Calculated properties

formula  symmetry  case  functional  remark  result  experiment
V8Al(110) slab  I4/mmm  6.3 Å thick  DFT-PBEsol  -  density of states within about 0.2 eV of the Fermi level 1.849 states/eV per atom  -
ScHf2Zr3N6  C2/m  (010) surface, 14.4 Å film  DFT-PBEsol  -  surface energy 3.1 J/m2  -
Au2GeBi2(100) slab  P-1  7.9 Å thick  DFT-PBEsol  -  work function 4.1 eV  -
AgAuS  P21/m  neutral vacancy on the S sublattice (VS), 36-atom supercell, referenced to the pure elements  DFT (LDA)  doubtful: it includes the strain energy of another functional's geometry  formation energy 2.7 eV  -
Zn4P6N12Se  I-43m  C-for-N substitution (CN), site fraction 1/24  DFT-r2SCAN  -  lattice constant a 8.244 Å; mean distance from the doped site to its 2 nearest neighbours 1.732 Å; change in volume per atom 0.664 %  -
WTiO4  I-4m2  F-for-O substitution (FO) (next to 2 Ti and 1 W), 25% F doping  DFT (LDA)  -  density of states within about 0.4 eV of the Fermi level 0.310 states/eV per atom  -
NbCoAl  I4mm  -  DFT-HSE06  -  density of states within about 0.4 eV of the Fermi level 0.341 states/eV per atom; spin polarisation near the Fermi level -9.65 %; largest spin moment on one atom 1.728 μB  -
GaAl3N3P  Cm  Si-for-Al substitution (SiAl) (site 3 of 6), site fraction 1/12  DFT-HSE06  -  theoretical widest gap near the Fermi level 0.290 eV; theoretical gap between filled and empty levels 0.000 eV  -
Ba2PdSe  R-3m  -  DFT-r2SCAN  -  formation energy -1.4 eV/atom  -
Al3B3As4Sb2  P3m1  Te substituting for As (site 2 of 4), 1 in 12  DFT-PBEsol  doubtful  net spin moment of the cell 0.125 μB; largest spin moment on one atom 0.016 μB  -
Ba2MgAs2  Cmc21  -  DFT-r2SCAN  -  hole mass (harmonic mean over directions) 0.459 m_e  -
Ta2PdSe6  C2/m  neutral antisite Pd on the Se sublattice (PdSe) (site 3 of 3), 27-atom supercell, referenced to the pure elements  TM  doubtful: it includes the strain energy of another functional's geometry  formation energy 1.8 eV  -
alpha″-Fe8N(101) slab  -  4.1 Å thick  MACE-MPA-0 (machine-learned potential)  -  surface energy 2.4 J/m2  -
MoWOsTe4  P-1  -  DFT-HSE06  -  formation energy -0.3 eV/atom  -
YRh4Si2  P42/mnm  neutral antisite Rh on the Si sublattice (RhSi), 28-atom supercell, referenced to the pure elements  DFT-r2SCAN  -  formation energy 2.8 eV  -
Pb2Ti4O9F2  C2/m  neutral interstitial Pb (Pb(i)), supercell of 34 atoms  DFT-HSE06  -  theoretical widest gap near the Fermi level 2.675 eV; theoretical gap between filled and empty levels 0.203 eV  undoped Pb2Ti4O9F2 (C2/m): optical gap 3.0 eV (at an unstated temperature, by diffuse reflectance spectroscopy)
Ta3Ni4  I4/mmm  (100) surface, 7.8 Å film  vdW-DF-C09  -  density of states within about 0.2 eV of the Fermi level 0.934 states/eV per atom  -
Hf3Ti3CoSb2  P-62m  -  OFR2  -  volume 19 Å³/atom  -
AgCrTiS4  P2/m  -  r2SCAN+rVV10  -  largest spin moment on one atom 2.795 μB  -
InAl4P4As  R3m  (11-20) surface, 7.9 Å film  DFT-r2SCAN  -  electron affinity 4.1 eV  -
InAlO3(100) slab  Pnma  5.2 Å thick  DFT-r2SCAN  -  electron affinity 4.5 eV  -
Cu2O (red copper oxide)  Cmcm  (100) facet, 7.4 Å thick  DFT-PBEsol  -  surface energy 0.4 J/m2  -
Hf3Zr3NbN7  Cm  Cl-for-N substitution (ClN) (site 5 of 7), site fraction 1/21  DFT-HSE06  doubtful: the cells may differ in a second way, such as a distortion that only some of them made, so their differences needn't come from the stated change  substitution energy 5.0 eV  -
Pd5Zn  P4/mmm  -  DFT-r2SCAN  -  density of states within about 0.4 eV of the Fermi level 1.147 states/eV per atom  -
TiNb4Ge3(101) slab  I4/mcm  11.2 Å thick  HSE12s  -  work function 4.1 eV  -
Pt3Cu16Au2Zn3  P1  pair arrangement: intermediate  r2SCAN+SOC  -  density of states within about 0.4 eV of the Fermi level 0.337 states/eV per atom  -
YAg4Al8  C2/m  neutral vacancy on the Ag sublattice (VAg), supercell of 26 atoms  DFT-PBEsol  -  density of states within about 0.4 eV of the Fermi level 0.315 states/eV per atom  -
BaSn2Te3  Pmc21  (110) surface, 12.3 Å film  DFT-r2SCAN  -  surface energy 0.3 J/m2  -
Hg3Zn2Te5  I-4m2  -  r2SCAN+SOC  doubtful: it includes the strain energy of another functional's geometry  formation energy -0.3 eV/atom  -
La3MoO6  R-3  neutral Cu interstitial, 40-atom cell  DFT-PBEsol  not the ground state; doubtful: two programs disagree under PBEsol  net spin moment of the cell 9 μB  -
BaMg6Ga4  P-6m2  neutral vacancy on the Mg sublattice (VMg) (12-fold site), 33-atom supercell, referenced to the pure elements  rev-vdW-DF2  doubtful: it includes the strain energy of another functional's geometry  formation energy 0.6 eV  -
OII-hafnium(IV) oxide  -  Mo-for-Hf substitution (MoHf), site fraction 1/8  DFT-r2SCAN  -  substitution energy 6.1 eV  -